Computed values

compound & space group & system & method & result & lab value \\
\hline
rock-salt NaCl & - & Se$_{\mathrm{Cl}}$, 1-in-27 replacement & PBE0 & calculated widest gap near the Fermi level 3.369 eV; calculated gap between filled and empty levels 2.302 eV; net spin moment of the cell 1 μB; largest spin moment on one atom 0.508 μB & undoped NaCl (NaCl structure, Fm-3m): band gap = 8.5 eV (approximate value) \\
WMoS$_{4}$ & P-3m1 & - & PBE0 & calculated widest gap near the Fermi level 1.925 eV; calculated gap between filled and empty levels 1.925 eV & WMoS4 (alloy, P63/mmc): band gap = 1.4 eV (photoluminescence at ambient conditions) \\